Computed values

1. SrNi (P63/mmc), without spin polarization: r²SCAN+rVV10 formation energy 0.0 eV/atom
2. BaLa2O4 (Fd-3m): r2SCAN hole self-trapping energy 0.47 eV, depth of the self-trapped hole's level 1.25 eV
3. RbNbO3 (P4mm): r2SCAN density 4.64 g/cm³, energy above competing phases 19 meV/atom, cohesive energy 5.85 eV/atom
4. Ca3Fe2Hf2SiO12 (I41/acd): r²SCAN+U density 5.38 g/cm³, energy above competing phases -9 meV/atom
5. Sr24WSi7O8 (Pm): HSE06 calculated band gap 0.7 eV
6. ThTiN2(111) slab (Pnma): r2SCAN work function 2.5 eV
7. WOsIr2 (Cmcm): r2SCAN bulk modulus 390 GPa
8. CaPtSi(210) slab (P213), slab: large: BEEF-vdW, on RPBE's structures adsorption energy of H by BEEF-vdW -0.28 eV
9. RbBa2Sr2Ca2H5S4 (Ccce): DD-RSH-CAM with spin-orbit coupling calculated excess of the least direct gap over the band gap by DD-RSH-CAM 0.00 eV
10. Ca3Zn4 (Immm): r2SCAN bulk modulus 37 GPa
11. GaAl3Sb4 (P-43m): DD-RSH-CAM with spin-orbit coupling calculated band gap 1.0 eV
12. Ni2MnIn(110) slab (Fm-3m): RPBE adsorption energy of N by RPBE -0.30 eV, adsorption energy of O by RPBE -0.05 eV, adsorption energy of N less that of O by RPBE -0.26 eV
13. CsSrBr3 (cesium strontium bromide) (Pnma): PBEsol ΔSCF, scaled to measurement estimated energy of Ce³⁺'s lowest 4f-5d absorption 3.70 eV
14. ZnZr4N3(10-10) slab (P63/mmc): r2SCAN work function 2.9 eV
15. K3YSc2Se2S4 (C2/m), phosphorus-for-sulfur substitution: r²SCAN, against HSE06's band edges defect's donor level, below the conduction-band bottom 1.82 eV, defect's acceptor level, above the valence-band top 0.97 eV, defect's deepest level, from the nearer band edge 0.97 eV, peak energy of the acceptor's emission 1.31 eV, defect's classical barrier to capture 0.75 eV
16. LiBiO2(OH)2 (C2/c): r²SCAN+D4 volume 11 Å³/atom
17. K2Hf3Pd9As3P4 (Pm): r²SCAN+rVV10 shear modulus 54 GPa, Young's modulus 142 GPa
18. La3YSe6 (R-3): r2SCAN bulk modulus 52 GPa
19. Al5O6(AsO4) (Pmn21): G0W0@r²SCAN (with r²SCAN's spin-orbit coupling added) calculated least direct gap by G0W0 with spin-orbit coupling 7.40 eV
20. La2BiInN2 (P63mc): HSE06 formation energy -0.8 eV/atom
21. Ga4Te3Se (P63/mmc): r²SCAN+rVV10 density 5.32 g/cm³, energy above competing phases 15 meV/atom, cohesive energy 3.26 eV/atom
22. CsAlTe2 (I-42d), beryllium-for-aluminum substitution: r²SCAN, against HSE06's band edges (remark: relaxed again to a volume 9% larger than its try's) dopant acceptor level above the valence-band top 0.72 eV, defect's deepest level, from the nearer band edge 0.72 eV
23. Hf4Zr3SbO16 (P1): r2SCAN density 8.11 g/cm³, energy above competing phases 53 meV/atom, cohesive energy 7.21 eV/atom
24. Cs2RbIn2AlSe6 (C2): r²SCAN+rVV10 density 4.55 g/cm³, energy above competing phases 27 meV/atom, cohesive energy 3.50 eV/atom